Computed values

At the HSE06 level, Ni6Pd2Sn3Sb in Pmm2 (+1% uniaxial strain along [001]) shows a mean atomic volume of 16.0 Å^3/atom. At the r2SCAN level, LaHfNO2 in Pmma (at 2.5 GPa) shows a mean atomic volume of 13.8 Å^3/atom. According to r2SCAN+D3(BJ), C18H10Te4 in P-1 has a mean atomic volume of 13.0 Å^3/atom. At the PBEsol level, Mg2Ti3GaO8 in R-3m (remark: doubtful) shows a mean atomic volume of 10.7 Å^3/atom. According to HSEsol, MnAlSi in Pnma has a mean atomic volume of 11.5 Å^3/atom. At the r2SCAN level, zinc-blende SiGe shows a mean atomic volume of 21.3 Å^3/atom. According to r2SCAN, LaCoGe in P4/nmm (spins alternating (001) planes) (remark: doubtful: it relaxed to a cell whose proportions differ from the given one's by over 8%) has a mean atomic volume of 21.1 Å^3/atom. As measured, LaCoGe (P4/nmm) has a volume of 20.60 Å³/atom (diffraction). According to LDA, MoCo7 in P-6m2 has a mean atomic volume of 10.4 Å^3/atom. According to HSE06, Ta5W2 in C2/m (-1% biaxial strain in the (001) plane) has a mean atomic volume of 17.2 Å^3/atom. At the r2SCAN level, In2BNP2 in Cm shows a mean atomic volume of 17.1 Å^3/atom. At the HSE06+D3 level, C3H9ClSn in P21/m shows a mean atomic volume of 12.1 Å^3/atom. According to PBEsol, Sc3SiSe2 in C2/c has a mean atomic volume of 19.8 Å^3/atom. According to MACE-MPA-0 (machine-learned potential), NiZrGeAs in P4/nmm (at 8 GPa) has a mean atomic volume of 15.5 Å^3/atom. According to r2SCAN, MnFeCo3Ni3 in Cccm has a mean atomic volume of 11.2 Å^3/atom. At the HSE06+D3 level, carbon diselenide in P42/mnm (at 1 GPa) shows a mean atomic volume of 29.2 Å^3/atom. According to HSE06, Cs3SO4F in P-43m has a mean atomic volume of 23.6 Å^3/atom. According to vdW-DF3-opt2, Sr2Ti2O5 in P4/mmm has a mean atomic volume of 13.0 Å^3/atom. At the MACE-MPA-0 (machine-learned potential) level, V3IrN in Pm-3m shows a mean atomic volume of 12.1 Å^3/atom. At the SCAN level, YAuO2 in P63/mmc (-3% uniaxial strain along [11-20]) shows a mean atomic volume of 16.1 Å^3/atom. According to HSE06, Nb10Sn7 in P-31m has a mean atomic volume of 19.5 Å^3/atom. According to PBEsol, La2PtPd in Pmc21 has a mean atomic volume of 24.3 Å^3/atom. According to rev-vdW-DF2, diindium pentatelluride in Cmc21 has a mean atomic volume of 34.8 Å^3/atom. As measured, In2Te5 (C2/c) has a volume of 35.19 Å³/atom (diffraction). At the HSE06 level, cubic antiperovskite Ca3GeO in Pm-3m (at 3 GPa) shows a mean atomic volume of 20.2 Å^3/atom. Experimentally, Ca3GeO (Pm-3m) at ambient pressure has a volume of 21.14 Å³/atom (diffraction). According to PBEsol, Co2GaGe in Fm-3m has a mean atomic volume of 11.7 Å^3/atom.